Computed values

* ThZnAsN in R-3m: HSE06+D3 enthalpy of formation -1.29 eV atom⁻¹
* TlCl₃ (thallic chloride) in Cmcm: r2SCAN+rVV10 enthalpy of formation -0.86 eV atom⁻¹; vs measured: TlCl3 (CrCl3 type): formation enthalpy -315 kJ/mol
* BrGdS in Pmmn: r2SCAN+rVV10 calculated difference between the minimum direct gap and the fundamental band gap of the freestanding monolayer 0.18 eV, single-layer E_vac − E_VBM (E_vac − EF for a metal) 7.10 eV, vacuum level offset ΔE_vac between the two sides of an isolated layer 0.00 eV, calculated band gap shift of the free-standing single layer relative to the bulk 0.01 eV, net sheet magnetisation of a free-standing layer 0 μB per nm²
* GaSe grown at 900 °C (anion share 1) with Cd at a doping level of 10^19.9 cm⁻³: VASP (PBEsol) log10 of the hole concentration in cm⁻³ 19.80, log10 of the compensating charge concentration in cm⁻³ 18.9, solute supersaturation Δμ 0.549 eV
* tetragonal tungsten silicide in I4/mmm: DFT-LDA theoretical density 10.11 g/cm^3, total DOS at the Fermi energy 0.07 per eV per atom; vs measured: density 9.86 g/cm³
* CaLaNi4 in R-3m: r²SCAN atomic volume 15.6 Å³/atom
* Pb3Mg4TiO12 in R3: r²SCAN enthalpy of formation -2.13 eV atom⁻¹
* Si: the Si(001) surface with 1 Cl, 1 P and 4 H added, structure d32396: r²SCAN E_rel (start = 0) -1.28 eV
* rhombohedral yttrium oxide fluoride in R3̄m: r2SCAN+rVV10, averaged at 300 K average hole effective mass 2.88 m₀
* TiO₂ (titanium(IV) oxide) in P4/nmm: r2SCAN+D4 theoretical density 4.23 g/cm^3, ΔE vs. competing phases 296 meV atom⁻¹; vs measured: TiO2 (rutile, P42/mnm): density 4.2 g/cm³ (293 K)
* AuDyPdSi₂ in I4̄m2, (103) face: r²SCAN surface energy σ 1.29 J/m2
* CsSSe₃Ti₂ in R3̄m, (0001) face: GGA-PBE surface energy σ 0.18 J/m2
* GaGe₂PtTh in I4mm: r2SCAN+rVV10 total magnetic moment per atom 0.00 μ_B/atom
* Mg2RhTaO6 in R3: r²SCAN enthalpy of formation -2.51 eV atom⁻¹
* LaOsSi in P4/nmm, (001) face: RPBE energy of oxygen adsorption with the revised Perdew–Burke–Ernzerhof (RPBE) functional -1.62 eV
* ClO₄PbRe in Pmn2₁: HSE06+D3 calculated minimum direct band gap 4.82 eV, theoretical density 6.91 g/cm^3, ΔE vs. competing phases -4 meV atom⁻¹
* CdNa₂O₄Si in Pc: r²SCAN theoretical density 3.79 g/cm^3, ΔE vs. competing phases 6 meV atom⁻¹, atomisation energy per atom 4.63 eV atom⁻¹
* GeHfS₄ in C2/m, (001) face: r2SCAN+rVV10 ionization potential (IP) 6.95 eV
* ThSi2 in I41/amd, (103) surface: r2SCAN+rVV10 surface energy σ 1.11 J/m2
* Cd in a 700 nm thick Ga₁₃In₂₃N₃₆ layer doped to 1 × 10¹⁷ cm⁻³: VASP (PBE+U) photovoltaic efficiency 8.81 %
* fluorite-type plumbic oxide, (211) face: GGA-PBE (remark: perhaps lowered by a distortion) surface energy σ 0.43 J/m2
* PtIrCl8 in C2/m: r2SCAN+rVV10 atomic volume 23.6 Å³/atom
* LuRbS₂ in R3̄m: HSE calculated electronic band gap 3.22 eV; vs measured: LuRbS2 (R-3m): band gap 4.0 eV (doped, band edge in photoluminescence excitation)
* LaPPt₃ in P4/nmm: r²SCAN enthalpy of formation -1.15 eV atom⁻¹